DFT results

CoCuNi in P3m1, No. 156 by PW91 -> total magnetic moment per atom 0.70 Bohr magnetons per atom
ScYAl2O6 in P-3m1 by DFT (LDA) -> hole conductivity effective mass (directional harmonic mean) 1.158 m₀
Si-II by SCC-DFTB (tight binding) -> volume per atom 16.6 Å³ per atom [experimental value: Si (Fd-3m): volume 20.02 Å³/atom (298 K, diffraction)]
Fe7Co in P2/m, No. 10 by DFT (PBEsol) -> total magnetic moment per atom 2.36 Bohr magnetons per atom
ScInAlN3 in C2/m, No. 12 by DFT (PBE) -> heat of formation -0.81 eV atom⁻¹
Pt2Co2GeSi3 in Pm, No. 6 by DFT (PBEsol) -> heat of formation -0.61 eV atom⁻¹
B2 NiAl in Pm-3m, +1% biaxial strain in the (001) plane by DFT (PBEsol) (remark: without LO-TO splitting) -> highest Γ-point phonon frequency 301 cm^-1
CuZn in R-3m, No. 166, +2.25% isotropic strain within the (0001) plane by DFT (PBEsol) -> volume per atom 12.7 Å³ per atom [experimental value: unstrained CuZn (Pm-3m): volume 12.77 Å³/atom (diffraction)]
cubic GeTe in Fm-3m by hybrid DFT (HSE06) -> calculated band gap 0.45 eV [experimental value: GeTe (R3m): optical gap 0.5 eV]
CaOsO3 in I4/mcm by SevenNet-l3i5 (machine-learned potential) -> volume per atom 11.9 Å³ per atom
TaHfSe4 in P-6m2, No. 187, same cell size and shape as TaMoSe4 by r2SCAN+D3(BJ) -> calculated band gap 0.00 eV
HfZr2TiO8 in Cm, No. 8, +1.5% isotropic strain within the (010) plane by DFT (PBEsol) -> volume per atom 13.6 Å³ per atom
Cd2Zn3SeTe4 in R3m, No. 160 by MACE-MPA-0 (machine-learned potential) -> bulk elastic modulus 42 GPa
SnSi3C4 in Amm2, No. 38, under uniaxial strain of +3% in the [001] direction by DFT (PBE) -> volume per atom 12.0 Å³ per atom
PbAl2TiO6 in I-42m by DFT (PBEsol) -> heat of formation -2.48 eV atom⁻¹
Pt6PbSi2 in P-6 by DFT (PBEsol) -> heat of formation -0.42 eV atom⁻¹
GeBi2Se2Te2 in I-4m2, No. 119 by SevenNet-l3i5 (machine-learned potential) -> volume per atom 30.4 Å³ per atom
In2AlAs2Sb in Imm2, No. 44 by DFT (PBE) (remark: doubtful: so small a gap may close between the k-points) -> calculated band gap 0.04 eV
AuCuCoSn in P3m1, No. 156 by DFT (PBEsol) (remark: without LO-TO splitting) -> highest Γ-point phonon frequency 266 cm^-1
LuScCl6 in R3 by PET-OMat-S+D3(BJ) (machine-learned potential) -> G_Hill 7.88 GPa, modulus of elasticity (Hill average) 20.10 GPa, second-order elastic constant C11 38.09 GPa, second-order elastic constant C12 17.67 GPa, second-order elastic constant C13 3.50 GPa, second-order elastic constant C33 20.53 GPa
TaRuNiCo in Pmmm, No. 47 by DFT (LDA) -> total magnetic moment per atom 0.13 Bohr magnetons per atom
PtZnSeTe in P4/mmm, No. 123 by DFT (PBEsol) -> volume per atom 19.9 Å³ per atom
MgCo6Si6 in P6/mmm, on the lattice of MgCo6Ge6 by DFT (r2SCAN) -> mean NN distance 2.405 angstrom, mean radius of the first coordination shell around the silicon site 2.466 angstrom
PbSnGeS4, sheet by MS2 (remark: doubtful) -> vacuum work function 6.30 eV